Calculations on a Mo-for-Ta substitution (site 2 of 2) in WTa₃N₄ [P6̄m2] (1 in every 12 substituted) with r2SCAN meta-GGA yield an energy of substitution of 1.76 eV.

With DFT-LDA, we obtain for an ultrathin sheet of BiSbTe₃ [R3̄m] (3L) a theoretical lowest direct band-gap energy E_dir of 0.342 eV.

With HSE06@PBE, we obtain for a neutral vacancy on the Al sublattice (6-fold site) in Al₂GaInO₆ [Cm] (supercell size: 30 atoms) a theoretical max. energy gap near EF of 2.510 eV, a theoretical E_LUMO − E_HOMO of 0.984 eV, a total magnetization of the cell of 3 Bohr magnetons and a maximum local spin moment of 0.385 Bohr magnetons.

With DFT (PBEsol), we obtain for In2B2N2AsP [Pm] a D_calc of 5.615 g/cm3, a ⟨dNN⟩ of 1.822 Å, a mean nearest-neighbour (NN) distance of phosphorus for a coordination number of 3 of 2.047 Å and a mean nearest-neighbour (NN) distance of arsenic for a coordination number of 3 of 2.143 Å.

With DFT (PBEsol), we obtain for a (110)-oriented Al surface (8.5 Å thin film) a ⟨dNN⟩ of 2.770 Å, a slab thickness between the outermost nuclei of 6.909 Å and a minimum atomic pair distance r_min of 2.764 Å.

Calculations on Pd₂Ni₃Co₂Fe [Pm] with DFT (PBEsol) yield a theoretical E_gap of 0.00 eV.

With DFT-LDA, we obtain for a Nb-for-Ta substitution in rock-salt TaC [Fm3̄m] (1 in every 16 substituted) an electronic density of states near the Fermi level (within about 0.4 eV) of 0.315 states/eV per atom.

With r2SCAN meta-GGA, we obtain for Cu substituting for Si (next to 2 Co and 2 Ni) in CoNi2Si6 [Immm] (1 in 24) an electronic density of states near the Fermi level (within about 0.4 eV) of 0.194 states/eV per atom.

With PET-OMat-S (machine-learned potential), we obtain for Cs3K3ZnSe4 [P63mc] a Voigt–Reuss–Hill shear modulus of 6.78 GPa, an E_VRH of 17.77 GPa, an elastic modulus C11 of 27.96 GPa, an elastic modulus C12 of 13.53 GPa, an elastic modulus C13 of 10.68 GPa and an elastic modulus C33 of 19.23 GPa.

Calculations on a (001)-oriented TiBa₂O₄ surface [I4/mmm] (6.7 Å thin film) with DFT (PBE) yield a conduction band minimum below the vacuum level of 1.42 eV.

With LDA+U, we obtain for an ultrathin sheet of V₂Sn₃O₈ [C2] (2L) an ionization energy of 5.84 eV.

Calculations on a B-for-Si substitution in GeSiN₂O [P2₁] (1 in every 6 substituted) with PBEsol0 yield a theoretical max. energy gap near EF of 4.079 eV, a theoretical E_LUMO − E_HOMO of 1.519 eV, a total magnetization of the cell of 1 Bohr magnetons and a maximum local spin moment of 0.374 Bohr magnetons.

With DFT-LDA, we obtain for a sheet of 1T-HfS2 [P-3m1] (2 layers) a conduction band minimum below the vacuum level of 5.48 eV.

Calculations on a neutral vacancy on the Ir sublattice in Pd₂PtIrSi₄ [Pm] (32-site supercell, all Δμ = 0 relative to the elemental phases) with r2SCAN meta-GGA yield an E_form of 2.59 eV.

With DFT (PBE), we obtain for RuNbBa₂O₆ [Fm3̄m] a mixing enthalpy with respect to Pm3̄m BaNbO₃ and Pm3̄m BaRuO₃ of -121.4 meV/atom, a Hill-averaged Poisson ratio of 0.280, a longitudinal sound velocity vl (polycrystalline) of 6.338 km/s, a polycrystalline transverse sound velocity of 3.505 km/s and an elastic-constant Debye temperature TD of 488.1 K.

With r2SCAN meta-GGA, we obtain for TiHfGe₂Si₂ [F222] an electronic density of states near the Fermi level (within about 0.2 eV) of 0.323 states/eV per atom.

Calculations on a (101̄0)-oriented wurtzite HgTe surface [P6₃mc] (8.0 Å thin film) with PBEsol+D3 yield a surface energy per unit area of 0.35 J/m^2.

Calculations on a Cd-for-Al substitution in Al₂Ni [P3̄m1] (12.5% Cd substitution) with DFT-LDA yield an electronic density of states near the Fermi level (within about 0.4 eV) of 0.453 states/eV per atom.

Calculations on a thin film exposing the (101̄1) face of Al₂Li₃ (roughly 11 Å in thickness, a {411} face of the cubic parent, outermost lithium substituted with cadmium) with DFT (PBEsol) yield an electronic density of states near the Fermi level (within about 0.2 eV) of 0.241 states/eV per atom.

With PET-OMAD-S (machine-learned potential), we obtain for rock-salt AgBr [Fm3̄m] a longitudinal sound velocity vl (polycrystalline) of 3.044 km/s, a polycrystalline transverse sound velocity of 1.172 km/s and an elastic-constant Debye temperature TD of 139.4 K. Experimentally, it has a longitudinal speed of sound of 2.9 km/s and a Debye temperature of 144 K.

Calculations on AlTi₄C₂As [P6̄m2] with DFT-LDA yield an electronic density of states near the Fermi level (within about 0.4 eV) of 0.506 states/eV per atom.

Calculations on a (110)-oriented NiCo₃B₂ surface [Fmm2] (7.2 Å thin film) with DFT (PBE) yield a ⟨dNN⟩ of 2.038 Å, a slab thickness between the outermost nuclei of 6.313 Å and a minimum atomic pair distance r_min of 1.970 Å.

With r2SCAN meta-GGA, we obtain for a neutral vacancy on the O sublattice (next to 2 Cu) in Cu₅Ag₃O₄ [Cm] (24-site supercell, all Δμ = 0 relative to the elemental phases) (remark: doubtful: it includes the strain energy of another functional's geometry) an E_form of 1.65 eV.

Calculations on an Al-for-Si substitution (site 3 of 3) in Sn₂Si₅Ge₇ [Cm] (1 in every 10 substituted) with DFT (PBEsol) (remark: doubtful: it relaxed to a cell whose proportions differ from the given one's by over 8%) yield an energy of substitution of 0.15 eV.

With DFT (PBEsol), we obtain for HfTa2ZrNbC5 [Imm2] an electronic density of states near the Fermi level (within about 0.2 eV) of 0.317 states/eV per atom.

Calculations on a (112̄0)-oriented ordered HgS₀.₅Te₀.₅ surface [R3m] (4.4 Å thin film) with DFT (PBEsol) yield an ionization energy of 5.26 eV.

With PBEsol+D3, we obtain for the (010) surface of La2S3 [Pnma] (8.2 Å film) (remark: doubtful: it includes the strain energy of another functional's geometry) a surface energy per unit area of 1.24 J/m^2.

Calculations on an ultrathin sheet of orthorhombic TlF [Pbcm] (2L) with rev-vdW-DF2 yield a conduction band minimum below the vacuum level of 2.59 eV.

With PET-MAD-S 1.6 (machine-learned potential), we obtain for ordered InSb₀.₇₅As₀.₂₅ [P4̄3m] a highest Γ-point phonon frequency of the simulation cell of 192.4 1/cm and a mixing enthalpy with respect to F4̄3m InAs and F4̄3m InSb of 17.59 meV/atom.

With HSE06 hybrid DFT, we obtain for the (100) face of argutite (GeO₂) (11.2 Å thin film) a theoretical E_gap of 3.55 eV. Measurements on bulk GeO2 (rutile, P42/mnm) find an optical gap of 5.35 eV (direct-allowed transition).

Calculations on GaAs with Tersoff (force field) yield an atomic volume of 22.6 Å³/atom. When GaAs (F-43m) is measured, the volume is 22.59 Å³/atom (diffraction).

With PET-OMAD-S (machine-learned potential), we obtain for Sn3SbAs2 [Immm] a ΔEf of -0.06 eV/atom.